{"formula": "BaRhIrSn₂", "sg": "P4/nmm, #129", "case": "(100) facet, 6.9 Å thick film", "xc": "DFT (r2SCAN)", "WF [eV]": 3.55}
{"formula": "1T-titanium ditelluride", "sg": "P3̄m1, #164", "case": "Ga dopant on a Ti site, 1 out of 9", "xc": "HSE06+D3(BJ)", "ΔE_sub [eV]": 2.57}
{"formula": "Ti₃Fe₅RuGe₃", "sg": "Imm2, #44", "xc": "BEEF-vdW", "B0 [GPa]": 210}
{"formula": "Ca₂PtPd₃Si₄", "sg": "C222, #21", "case": "Al dopant on a Si site (site 3 of 3), 1 out of 12", "xc": "DFT (PBEsol)", "density of states N(E) averaged over approximately EF ± 0.4 eV [states/eV per atom]": 0.440}
{"formula": "La₂Te₅", "sg": "Cmcm, #63", "case": "neutral Te vacancy (site 2 of 5), calculated in a cell of 28 atoms", "xc": "r2SCAN+D3(BJ)", "mean outward displacement of first-shell atoms from the defect site [Å]": 0.054, "displacement d_max of the most displaced host atom [Å]": 0.155}
{"formula": "ordered Cd₀.₄Zn₀.₆S₀.₂Te₀.₈", "sg": "R3m, #160", "case": "(112̄0) facet, 8.6 Å thick film", "xc": "DFT (LDA)", "E_vac − E_VBM [eV]": 5.52}
{"formula": "Cu₂ZnGeTe₄", "sg": "I4̄, #82", "case": "Cd dopant on a Zn site, 1 out of 4", "xc": "optB88-vdW", "remark": "doubtful: it includes the strain energy of another functional's geometry", "ΔE_sub [eV]": 0.19}
{"formula": "Pb₂CdSTe₂", "sg": "P3̄m1, #164", "case": "(112̄0) facet, 13.0 Å thick film", "xc": "DFT (r2SCAN)", "remark": "doubtful: the cells may differ in a second way, such as a distortion that only some of them made, so their differences needn't come from the stated change", "electron affinity [eV]": 3.86}
{"formula": "Sn3GeSSe7", "sg": "Cm", "case": "sheet, 2 layers", "xc": "DFT (r2SCAN)", "remark": "doubtful", "electron effective mass [m_e]": 0.33}
{"formula": "ZrNb₃C₄", "sg": "R3̄m, #166", "case": "B dopant on a C site (next to 3 Nb and 3 Zr), 1 out of 16", "xc": "DFT (PBEsol)", "density of states N(E) averaged over approximately EF ± 0.4 eV [states/eV per atom]": 0.338}
{"formula": "ScTaO₄ (scandium tantalate)", "sg": "Pmn2₁, #31", "case": "(100) facet, 7.8 Å thick film", "xc": "DFT (PBEsol)", "E_vac − E_VBM [eV]": 7.45}
{"formula": "MnCo₃", "sg": "R3̄m, #166", "case": "(0001) facet, 3.9 Å thick film", "xc": "DFT (PBEsol)", "WF [eV]": 4.90}
{"formula": "MgZn2O3", "sg": "Cc", "xc": "DD-r2SCANH", "calculated largest gap near EF [eV]": 4.477, "calculated occupied-unoccupied gap [eV]": 4.477, "experiment": "MgZn2O3 (alloy, P63mc): band gap 3.99 eV (film, optical transmission)"}
{"formula": "Sr₂TaN₃", "sg": "C2/c, #15", "xc": "MACE-MPA-0 (machine-learned potential)", "ΔHf [eV per atom]": -1.21}
{"formula": "La₃Rh₂In₃", "sg": "C2/m, #12", "case": "(010) facet, 9.6 Å thick film", "xc": "hybrid DFT (HSE06)", "calculated E_gap [eV]": 0.00}
{"formula": "PtPd₄Bi", "case": "thin film exposing the (010) face, ~8 Å thick, indexed on the ordered crystal's axes, outermost Pd replaced by Zn", "xc": "DFT (PBEsol)", "density of states N(E) averaged over approximately EF ± 0.2 eV [states/eV per atom]": 0.445}